Computed values

formula; symmetry; case; functional; remark; result; lab value
Mg3BN3 (magnesium boron nitride); P4/mmm, No. 123; Si on the B site, 1 in every 8 substituted; TASK; doubtful; "total magnetization of the cell 0.333 Bohr magnetons; highest spin magnetic moment among all atomic sites 0.106 Bohr magnetons"; -
PtTa2S4Se2; C2/m, No. 12; isolated sheet, 2-layer-thick film; r²SCAN+D3(BJ); -; "mean nearest-neighbour distance 2.424 Å; thickness d from the bottommost to the topmost atom 9.498 Å; average interlayer spacing 5.990 Å"; -
CuTa2O6 (copper(II) tantalate); P-1, No. 2; -; PBEsol+DMFT; doubtful: the cells may differ in a second way, such as a distortion that only some of them made, so their differences needn't come from the stated change; computed electronic band gap 3.01 eV; CuTa2O6 (phase not stated): band gap 2.4 eV
LuNbO4 (lutetium niobate); I41/amd, No. 141; -; DD-RSH-CAM; -; median ħω of optical transitions 11.70 eV; -
Ni9SiSb2; P4/mmm; -; r²SCAN-L; -; DOS near E_F (about ±0.4 eV) 0.708 states/eV per atom; -
FeAuSb4; P21/c, No. 14; Pd on the Au site, 1 in every 4 substituted; r²SCAN; -; DOS near E_F (about ±0.4 eV) 0.496 states/eV per atom; -
MnFe2Ni3 (110) surface; Amm2, No. 38; 6.1 Å thick film; HSE06; -; work function Φ 3.87 eV; -
NaAuS2O8; P21/c; neutral Na vacancy, 48-atom cell, from the pure elements; HSE06; doubtful: it includes the strain energy of another functional's geometry; defect formation energy 6.85 eV; -
Fe2PtPdNi2 (110) surface; P4/mmm, No. 123; 3.7 Å thick film; r²SCAN; doubtful; DOS spin polarization near E_F -50.28 %; -
BaMg6Zn4; P-6m2; neutral Zn vacancy (9-fold site), 33-atom cell; HSE06; -; DOS near E_F (about ±0.4 eV) 0.367 states/eV per atom; -
Nb2Te; C2/m, No. 12; -; r²SCAN+SOC; -; DOS near E_F (about ±0.4 eV) 0.576 states/eV per atom; -
double perovskite Ca2CoTeO6; -; neutral O-site vacancy (site 1 of 3), 40-atom supercell; r²SCAN+rVV10; -; "computed width of the largest electronic gap close to E_F 1.046 eV; computed HOMO-LUMO energy gap ΔE_HL 1.046 eV"; -
MgLa2ZrO6; P21/c; Ba substituting for La, 1 in 8; GGA-PBEsol; -; "total magnetization of the cell 0.998 Bohr magnetons; highest spin magnetic moment among all atomic sites 0.129 Bohr magnetons"; -
ScCo4Sn2Ge4; I-42m, No. 121; -; HSE06; doubtful: it includes the strain energy of another functional's geometry; formation energy -0.09 eV atom⁻¹; -
CaAs2 (010) surface; Pnma, No. 62; 7.6 Å thick film; HSE06; -; ionisation energy 4.27 eV; -
YScTa2O8; C2, No. 5; N on the O site (site 4 of 4), 1 in every 16 substituted; DD-r²SCANH; -; "computed HOMO-LUMO energy gap ΔE_HL 3.112 eV; total magnetization of the cell 1 Bohr magnetons; highest spin magnetic moment among all atomic sites 0.561 Bohr magnetons"; -
AgSn2As3; Cc; (010) surface, 12.8 Å film; HISS; -; computed electronic band gap 0.27 eV; -
CoSbS3; C2/m, No. 12; isolated sheet, 2-layer-thick film; r²SCAN+rVV10; -; EA 5.18 eV; -
HfNbNiGe2; C2/m, No. 12; Ti on the Hf site, 1 in every 6 substituted; SOGGA; doubtful: it includes the strain energy of another functional's geometry; substitution energy E_sub 0.29 eV; -
Hf2ZnIn; P4/mmm; (110) surface, 10.7 Å film; HSE06; doubtful: it includes the strain energy of another functional's geometry; surface formation energy 1.55 J/m2; -
Zr4GeP2; P21/m, No. 11; neutral Zr-site vacancy (next to 4 P), 28-atom supercell; HSE12s; -; DOS near E_F (about ±0.4 eV) 0.389 states/eV per atom; -
CaPt3Cu2; P6/mmm, No. 191; neutral Ca on the Cu site, 36-atom supercell; GGA-PBEsol; -; DOS near E_F (about ±0.4 eV) 0.514 states/eV per atom; -
NaCN4H3O; Pmma; P substituting for C, 1 in 4; r²SCAN+rVV10; -; computed HOMO-LUMO energy gap ΔE_HL 1.156 eV; -
MgGdAg (10-10) surface; P-62m, No. 189; 13.2 Å thick film; LDA (VWN); not the ground state; "DOS near E_F (about ±0.2 eV) 1.574 states/eV per atom; DOS spin polarization near E_F -31.70 %; highest spin magnetic moment among all atomic sites 6.987 Bohr magnetons"; -
AgAl; Pmmn, No. 59; -; TM; -; "DOS near E_F (about ±0.2 eV) 0.241 states/eV per atom; mean Fermi velocity ⟨v_F⟩ 8.565 10⁵ m/s"; -
ReGe11N12O6; P1; -; HSE06; -; "unit-cell edge length a 7.531 Å; b lattice parameter 7.590 Å; cell parameter along the c axis 7.787 Å"; -
Sr4SnO6; R-3c, No. 167; Ge on the Sn site, 1 in every 4 substituted; SevenNet-l3i5 (machine-learned potential); -; substitution energy E_sub -0.17 eV; -
HfSn4S2Se8; P3m1, No. 156; P on the S site (site 2 of 2), with 12.5% phosphorus; r²SCAN+D3(BJ); -; "unit-cell edge length a 3.792 Å; cell parameter along the c axis 30.47 Å; average distance from the impurity site to the 3 nearest atoms 2.593 Å; per-atom volume change ΔV/V_0 -0.453 %"; -
CaSnO3 (calcium tin oxide); R-3, No. 148; S on the O site, 1 in every 24 substituted; SOGGA; -; "computed width of the largest electronic gap close to E_F 2.639 eV; computed HOMO-LUMO energy gap ΔE_HL 2.639 eV"; undoped CaSnO3 (R-3): band gap 4.4 eV (powder, optical absorption)
Ti2Pt2Pd; P4/mbm, No. 127; neutral Pd-site vacancy, 30-atom supercell; rMS-RPBEl; -; DOS near E_F (about ±0.4 eV) 0.658 states/eV per atom; -
CaGa2Al2 (100) surface; P4/nmm, No. 129; 8.6 Å thick film; r²SCAN; -; DOS near E_F (about ±0.2 eV) 0.375 states/eV per atom; -
Y5P4S (110) surface; I4/m, No. 87; 12.5 Å thick film; LDA; doubtful: it includes the strain energy of another functional's geometry; surface formation energy 1.46 J/m2; -